Computed values

| formula | symmetry | case | method | result | experiment |
|---|---|---|---|---|---|
| PbGe8Si3 | P3m1 | +1.5% shear strain between [1-100] and [11-20] | r²SCAN | energy relative to the unstrained structure 0.694 meV per atom; stress in shear 0.722 GPa | - |
| In3P2Sb | P3m1, #156 | on the lattice of In3P2As | r²SCAN | avg. NN distance rNN 2.539 angstrom; average nearest-neighbor distance at the 4-coordinate Sb site 2.702 angstrom | - |
| Ti4In | Immm, #71 | - | SCAN+rVV10 | D(E) averaged from about 0.4 eV below to about 0.4 eV above EF 1.121 states/eV per atom | - |
| β-Si3N4 | - | -2.25% uniaxial strain along [11-20] | r²SCAN | lowest zone-center optical phonon frequency (negative if imaginary) 176.1 cm^-1; direction-averaged optical dielectric constant 4.000; zero-frequency electronic refractive index (directional average) 2.000 | unstrained Si3N4 (P63/m): electronic permittivity 4; unstrained Si3N4 (β, P63/m): refractive index 2.02 (single crystal, at 589 nm, in the basal plane, immersion) |
| CaY4Se7 | Cm, #8 | - | HSE | calculated smallest direct gap 2.011 eV | - |
| In2AlNP2 | I-4m2, #119 | - | HISS | average electron effective mass 0.17 mₑ | - |
| Tl2BiOF5 | I4mm | - | r²SCAN | volume per atom 19.3 A^3/atom | - |
| K3HCl2 | P-3m1, #164 | - | GGA-PBEsol | calculated VBM–CBM gap 3.52 eV | - |